{"formula": "HgZnGaSb2", "sg": "P2/m", "xc": "PET-OMat-S (machine-learned potential)", "volume [Å³ per atom]": 27}
{"formula": "Ta2Nb2MoC5", "sg": "R-3m", "xc": "PET-MAD-S 1.6 (machine-learned potential)", "volume [Å³ per atom]": 11}
{"formula": "ordered In0.25Ga0.75As", "sg": "P3m1, #156", "xc": "PET-OMat-S (machine-learned potential)", "volume [Å³ per atom]": 25}
{"formula": "HGaO2", "sg": "Pnnm, #58", "xc": "MACE-MPA-0 (machine-learned potential)", "volume [Å³ per atom]": 8, "expt.": "HGaO2 (Pnma): volume = 8.22 Å³/atom (293 K, diffraction)"}
{"formula": "Al2CoRu", "sg": "P4/mmm, #123", "case": "uniaxial strain ∥ [110]: -1%", "xc": "DFT (PBEsol)", "volume [Å³ per atom]": 12}
{"formula": "ordered Sn0.25Si0.75O2", "sg": "C2/m, #12", "case": "Cm ordering", "xc": "rigid-ion Morse (force field)", "volume [Å³ per atom]": 9}
{"formula": "CoSbO4", "sg": "I-4m2, #119", "case": "under biaxial strain of +1.6% in the (100) plane", "xc": "SevenNet-l3i5 (machine-learned potential)", "volume [Å³ per atom]": 13}
{"formula": "SnZrCaBaO6", "sg": "F-43m, #216", "xc": "DFT (PBE)", "volume [Å³ per atom]": 14}
{"formula": "6H-lead diiodide", "xc": "r2SCAN+rVV10", "volume [Å³ per atom]": 42, "expt.": "volume = 41.84 Å³/atom (diffraction)"}
{"formula": "Nb3AsP2", "sg": "C2, #5", "case": "under biaxial strain of +0.8% in the (100) plane", "xc": "PET-OMAD-S (machine-learned potential)", "volume [Å³ per atom]": 16}
{"formula": "ordered Sc0.5In0.5N", "sg": "C2/m, #12", "case": "under biaxial strain of +1.5% in the (001) plane", "xc": "MACE-MPA-0 (machine-learned potential)", "volume [Å³ per atom]": 12}
{"formula": "B2 CoHf", "sg": "Pm-3m", "xc": "PET-OMat-S (machine-learned potential)", "remark": "not the ground state", "volume [Å³ per atom]": 16, "expt.": "volume = 15.84 Å³/atom (diffraction)"}